| Crystal | Symmetry | System | experiment | Functional | Remark | Result |
|---|---|---|---|---|---|---|
| α-Si3N4 | P31c | V substituting for Si (site 1 of 2), 1 in 12 | - | LDA | doubtful: it includes the strain energy of another functional's geometry | substitution energy 1.96 eV |
| ZrGeO$_4$ (zirconium germanate) | I$\bar{4}$m2 | (100) surface, 7.6 Å slab | - | HSE | - | computed band gap 4.47 eV |
| (11$\bar{2}$0) In$_2$GaAs$_3$ surface | P3m1 | 4.2 Å slab | - | HSEsol | - | ionization potential 5.60 eV |
| Ge$_5$Si$_3$C$_4$ | Pm | Ga incorporated on the Ge sublattice (site 2 of 5), Ga doping level: 20% | - | LDA | - | density of states within about 0.4 eV of the Fermi level 0.100 states/eV per atom |
| (11$\bar{2}$0) In$_2$AsSb surface | P3m1 | 6.7 Å slab | - | GGA-PBEsol | - | electron affinity 4.33 eV |
| ZrTiS$_4$ | P2$_1$/m | neutral S self-interstitial, supercell size: 24 atoms, reference: pure elements | - | PET-OMat-S (machine-learned potential) | - | formation energy 1.97 eV |
| orthorhombic chromium diiodide | - | - | a = 3.92, b = 7.572, c = 13.562 Å (orthorhombic layered, single crystal, 300 K, single-crystal X-ray diffraction, on the paper's own axes); CrI2 (monoclinic, C2/m): density = 5.196 g/cm³ | PBE+D3(BJ) | - | lattice constant a 3.916 Å; lattice constant b 7.313 Å; lattice constant c 13.14 Å; density 5.397 g/cm³; mean distance to the nearest neighbour 2.746 Å; mean spacing of the layers 6.570 Å |
| Fe (iron) | Fm$\bar{3}$m | (111) surface, 9.8 Å slab | - | GGA-PBE | doubtful | density of states within about 0.2 eV of the Fermi level 1.796 states/eV per atom |
| HfTaSSe$_3$ | Cm | 2D sheet, number of layers: 1 | - | PBE+D3(BJ) | - | density of states within about 0.2 eV of the Fermi level 0.342 states/eV per atom |
| HfSTe | P3m1 | sheet, 4 layers | - | LDA | - | work function 4.97 eV |
| Nb$_2$MoSi$_6$ | C222 | - | - | GGA-PBEsol | - | volume 14.0 Å³/atom |
| (110) rutile-type silicon dioxide surface | - | 12.0 Å slab | SiO2 (amorphous): electron affinity = 0.9 eV (298 K) | HSE06@PBE | - | electron affinity 3.46 eV |
| trigonal Te | P3121 | (0001) surface, 10.0 Å film | Te (P3121): work function = 4.73 eV (thermal work function) | RPBE+D3 | - | work function 4.48 eV |
| InAl$_2$P$_2$As | P3m1 | Si incorporated on the P sublattice (next to 4 Al), 1 out of 8 | - | GGA-PBEsol | - | computed widest gap near the Fermi level 0.741 eV; computed gap between filled and empty levels 0.000 eV |
| (100) In$_5$N$_2$P$_3$ surface | Imm2 | 5.8 Å slab | - | GGA-PBE | - | electron affinity 4.35 eV |
| TaNb | Pm$\bar{3}$m | - | - | GGA-PBEsol | - | bulk modulus 195 GPa |
| YGa$_2$ | P6/mmm | Al incorporated on the Ga sublattice, 1 out of 16 | - | GGA-PBEsol | - | lattice constant a 4.200 Å; lattice constant c 4.007 Å; mean distance from the doped site to its 3 nearest neighbours 2.431 Å; change in volume per atom 0.235 % |
| (110) chalcopyrite BeSnP$_2$ surface | - | 5.7 Å slab | - | GGA-PBEsol | - | ionization potential 5.32 eV |
| B$_2$CS | R3m | neutral antisite S on the C sublattice, supercell size: 28 atoms, reference: pure elements | - | SevenNet-0 (machine-learned potential) | - | formation energy -0.36 eV |
| MoSSe | P$\bar{6}$m2 | Sb incorporated on the Mo sublattice (next to 6 S), 1 out of 8 | - | MACE-MPA-0+D3(BJ) (machine-learned potential) | - | substitution energy 4.47 eV |
| 3R-molybdenum disulphide | R3m | 2D sheet, 3-layer | - | LDA | - | cleavage energy 0.21 J/m2 |
| Ti2N | I41/amd | (001) surface, 6.5 Å film | - | LDA | - | surface energy 2.31 J/m2 |
| (100) Pd$_2$TeSe$_3$ surface | P2$_1$ | 18.2 Å slab | - | SevenNet-l3i5 (machine-learned potential) | - | surface energy 0.23 J/m2 |
| CrSb | - | (10-10) film, about 10 Å thick | - | GGA-PBE | - | density of states within about 0.2 eV of the Fermi level 0.458 states/eV per atom; spin polarisation near the Fermi level 46.30 %; largest spin moment on one atom 3.126 μB |